DFT results

PBEsol predicts that tetragonal CuGaMg2Se4 (space group I-4) (under 4 GPa pressure) has a strong-absorption onset (α = 10 μm⁻¹) of 2.302 eV, a reflectivity at 589 nm of 26.41 %, a n(589 nm) of 3.096, an extinction coefficient at 589 nm of 0.228, a n(193 nm) of 2.238 and an extinction coefficient at 193 nm of 2.203. PBE0-1/3 predicts that monoclinic La7O12Y (space group Pm) has a strong-absorption onset (α = 10 μm⁻¹) of 6.614 eV, a reflectivity at 589 nm of 11.09 %, a n(589 nm) of 1.999, an extinction coefficient at 589 nm of 0.000, a n(193 nm) of 2.485 and an extinction coefficient at 193 nm of 0.103. PBEsol predicts that monoclinic CdN3TaZn (space group Cm) has a strong-absorption onset (α = 10 μm⁻¹) of 2.914 eV, a reflectivity at 589 nm of 25.77 %, a n(589 nm) of 3.062, an extinction coefficient at 589 nm of 0.015, a n(193 nm) of 2.085 and an extinction coefficient at 193 nm of 1.804. r2SCAN gives monoclinic ordered Y3Sc0.5Al0.5N4 (space group P2/m) a strong-absorption onset (α = 10 μm⁻¹) of 1.637 eV, a reflectivity at 589 nm of 27.80 %, a n(589 nm) of 3.000, an extinction coefficient at 589 nm of 0.788, a n(193 nm) of 2.546 and an extinction coefficient at 193 nm of 1.230. Measurements on AlLaO3 (R-3c) find a refractive index of 2 (at 1240 nm, spectroscopic ellipsometry). r2SCAN gives rhombohedral AlLaO3 a strong-absorption onset (α = 10 μm⁻¹) of 5.336 eV, a reflectivity at 589 nm of 12.81 %, a n(589 nm) of 2.115, an extinction coefficient at 589 nm of 0.000, a n(193 nm) of 2.357 and an extinction coefficient at 193 nm of 0.965. TASK predicts that orthorhombic AlLiSe2 (space group Aem2) has a strong-absorption onset (α = 10 μm⁻¹) of 5.180 eV, a reflectivity at 589 nm of 12.00 %, a n(589 nm) of 2.060, an extinction coefficient at 589 nm of 0.000, a n(193 nm) of 2.887 and an extinction coefficient at 193 nm of 0.944. HSE12s predicts that La2AlGaO6 (space group R-3) has a strong-absorption onset (α = 10 μm⁻¹) of 6.601 eV, a reflectivity at 589 nm of 11.48 %, a n(589 nm) of 2.025, an extinction coefficient at 589 nm of 0.000, a n(193 nm) of 2.647 and an extinction coefficient at 193 nm of 0.026. HSE06 gives BaHfAs2O8 (space group P-3m1) a strong-absorption onset (α = 10 μm⁻¹) of 6.944 eV, a reflectivity at 589 nm of 7.003 %, a n(589 nm) of 1.720, an extinction coefficient at 589 nm of 0.000, a n(193 nm) of 2.098 and an extinction coefficient at 193 nm of 0.011. TASK predicts that monoclinic AlBCu2S4 (space group C2) has a strong-absorption onset (α = 10 μm⁻¹) of 3.638 eV, a reflectivity at 589 nm of 19.45 %, a n(589 nm) of 2.578, an extinction coefficient at 589 nm of 0.000, a n(193 nm) of 2.293 and an extinction coefficient at 193 nm of 0.972. Measurements on unstrained BaO (Fm-3m) find a refractive index of 1.883 (long-wavelength limit, n infinity). HSE06 predicts that NiAs-type BaO (under biaxial strain of -2.4% in the (11-20) plane) has a strong-absorption onset (α = 10 μm⁻¹) of 5.139 eV, a reflectivity at 589 nm of 11.03 %, a n(589 nm) of 1.994, an extinction coefficient at 589 nm of 0.000, a n(193 nm) of 2.495 and an extinction coefficient at 193 nm of 0.804. HSE06+D3 predicts that trigonal Al2MgO6Sn (space group P-3m1) (under 4.5 GPa pressure) has a strong-absorption onset (α = 10 μm⁻¹) of 6.495 eV, a reflectivity at 589 nm of 7.249 %, a n(589 nm) of 1.737, an extinction coefficient at 589 nm of 0.013, a n(193 nm) of 1.924 and an extinction coefficient at 193 nm of 0.144. HSE06 gives tetragonal ordered Cs0.5K0.5CaBi (space group P4mm) a strong-absorption onset (α = 10 μm⁻¹) of 2.416 eV, a reflectivity at 589 nm of 25.82 %, a n(589 nm) of 3.050, an extinction coefficient at 589 nm of 0.210, a n(193 nm) of 0.923 and an extinction coefficient at 193 nm of 1.076. M08-SO predicts that ilmenite-type CaO3Sn has a strong-absorption onset (α = 10 μm⁻¹) of 7.838 eV, a reflectivity at 589 nm of 6.752 %, a n(589 nm) of 1.702, an extinction coefficient at 589 nm of 0.000, a n(193 nm) of 1.876 and an extinction coefficient at 193 nm of 0.000. r2SCAN+D3(BJ) predicts that orthorhombic Cl3Sc (space group Pmmn) (fixed YCl3 cell) has a strong-absorption onset (α = 10 μm⁻¹) of 3.972 eV, a reflectivity at 589 nm of 11.18 %, a n(589 nm) of 2.005, an extinction coefficient at 589 nm of 0.000, a n(193 nm) of 1.505 and an extinction coefficient at 193 nm of 1.206. evGW@r2SCAN predicts that Pb3GeSe4 (space group I4/mmm) (on the lattice of Pb3SnSe4) has a strong-absorption onset (α = 10 μm⁻¹) of 1.551 eV, a reflectivity at 589 nm of 52.35 %, a n(589 nm) of 5.673, an extinction coefficient at 589 nm of 1.759, a n(193 nm) of 0.733 and an extinction coefficient at 193 nm of 1.465. r2SCAN gives orthorhombic Cd2CuGaS4 (space group Pmn21) (fixed CuCd2GaSe4 cell) a strong-absorption onset (α = 10 μm⁻¹) of 2.331 eV, a reflectivity at 589 nm of 22.23 %, a n(589 nm) of 2.747, a n(193 nm) of 2.198 and an extinction coefficient at 193 nm of 1.402. GW (G0W0@HSE06) predicts that rhombohedral Cl3Ge (space group R-3) (under 2 GPa pressure) has a strong-absorption onset (α = 10 μm⁻¹) of 6.817 eV and an extinction coefficient at 589 nm of 0.000. r2SCAN+D3(BJ) gives monoclinic AuCl3 (space group P21/c) a strong-absorption onset (α = 10 μm⁻¹) of 1.884 eV, a reflectivity at 589 nm of 28.43 %, a n(589 nm) of 2.879, an extinction coefficient at 589 nm of 1.022, a n(193 nm) of 1.755 and an extinction coefficient at 193 nm of 0.490. r2SCAN predicts that cubic Co3IrP4Ti4 (space group P-43m) has a strong-absorption onset (α = 10 μm⁻¹) of 2.209 eV, a reflectivity at 589 nm of 49.02 %, a n(589 nm) of 5.660, a n(193 nm) of 2.024 and an extinction coefficient at 193 nm of 2.083. mTASK predicts that orthorhombic B4InN5 (space group Imm2) has a strong-absorption onset (α = 10 μm⁻¹) of 4.942 eV, a reflectivity at 589 nm of 14.29 %, a n(589 nm) of 2.216, an extinction coefficient at 589 nm of 0.000, a n(193 nm) of 2.314 and an extinction coefficient at 193 nm of 0.467. PBEsol gives monoclinic Cd2PbRb2Se4 (space group C2/m) (under 6 GPa pressure) a strong-absorption onset (α = 10 μm⁻¹) of 2.482 eV, a reflectivity at 589 nm of 30.07 %, a n(589 nm) of 3.407, an extinction coefficient at 589 nm of 0.254, a n(193 nm) of 1.542 and an extinction coefficient at 193 nm of 2.140. In the lab, MgSe (rock salt, Fm-3m) shows a refractive index of 2.44 (at 589 nm). GW (G0W0@HSE06) gives MgSe (space group I-43m) a strong-absorption onset (α = 10 μm⁻¹) of 5.776 eV, a reflectivity at 589 nm of 8.706 %, a n(589 nm) of 1.837, an extinction coefficient at 589 nm of 0.000, a n(193 nm) of 2.767 and an extinction coefficient at 193 nm of 0.399. r2SCAN predicts that tetragonal Ba3GeTe4 (space group P4/mmm) has a strong-absorption onset (α = 10 μm⁻¹) of 1.383 eV, a reflectivity at 589 nm of 15.97 %, a n(589 nm) of 1.855, an extinction coefficient at 589 nm of 0.824 and a n(193 nm) of 1.707. HSE06 predicts that cubic Cu3La3Sb4 (space group I-43d) (under biaxial strain of +0.75% in the (110) plane) has a strong-absorption onset (α = 10 μm⁻¹) of 1.396 eV, a reflectivity at 589 nm of 52.20 %, a n(589 nm) of 4.460, an extinction coefficient at 589 nm of 2.740, a n(193 nm) of 1.197 and an extinction coefficient at 193 nm of 2.204. mBJ gives NaYSSe (space group R3m) a strong-absorption onset (α = 10 μm⁻¹) of 3.616 eV, a reflectivity at 589 nm of 16.31 %, a n(589 nm) of 2.355, an extinction coefficient at 589 nm of 0.000, a n(193 nm) of 2.091 and an extinction coefficient at 193 nm of 1.669. mBJ gives orthorhombic Bi2GeO5 (space group Cmc21) a strong-absorption onset (α = 10 μm⁻¹) of 5.008 eV, a reflectivity at 589 nm of 12.53 %, a n(589 nm) of 2.096, an extinction coefficient at 589 nm of 0.000, a n(193 nm) of 2.458 and an extinction coefficient at 193 nm of 1.150. HSE06 gives orthorhombic LaOS (space group Cmce) a strong-absorption onset (α = 10 μm⁻¹) of 4.381 eV, a reflectivity at 589 nm of 16.09 %, a n(589 nm) of 2.340, an extinction coefficient at 589 nm of 0.000, a n(193 nm) of 2.438 and an extinction coefficient at 193 nm of 1.047. HSE06 gives MgGa2GeO6 (space group R3) a strong-absorption onset (α = 10 μm⁻¹) of 5.932 eV, a reflectivity at 589 nm of 8.925 %, a n(589 nm) of 1.852, an extinction coefficient at 589 nm of 0.000, a n(193 nm) of 2.130 and an extinction coefficient at 193 nm of 0.218. HSE06+D3 gives triclinic Cl3Ga (space group P-1) (under 2 GPa pressure) a strong-absorption onset (α = 10 μm⁻¹) of 6.253 eV, a reflectivity at 589 nm of 8.021 %, a n(589 nm) of 1.790, an extinction coefficient at 589 nm of 0.000, a n(193 nm) of 2.279 and an extinction coefficient at 193 nm of 0.219. r2SCAN predicts that rhombohedral BaLi4Sb2 (space group R-3m) has a strong-absorption onset (α = 10 μm⁻¹) of 1.894 eV, a reflectivity at 589 nm of 37.05 %, a n(589 nm) of 3.791, an extinction coefficient at 589 nm of 1.064, a n(193 nm) of 0.957 and an extinction coefficient at 193 nm of 1.891. r2SCAN predicts that monoclinic BiIn2LaSe4 (space group P2/m) (under biaxial strain of +2.4% in the (010) plane, other dimensions fixed) has a strong-absorption onset (α = 10 μm⁻¹) of 1.716 eV, a reflectivity at 589 nm of 43.37 %, a n(589 nm) of 4.503, an extinction coefficient at 589 nm of 1.234, a n(193 nm) of 0.798 and an extinction coefficient at 193 nm of 1.779. r2SCAN+D4 predicts that orthorhombic B6NP5 (space group Pmm2) (under biaxial strain of +3% in the (001) plane, other dimensions fixed) has a strong-absorption onset (α = 10 μm⁻¹) of 3.683 eV, a reflectivity at 589 nm of 26.66 %, a n(589 nm) of 3.134, an extinction coefficient at 589 nm of 0.050, a n(193 nm) of 3.699 and an extinction coefficient at 193 nm of 3.137.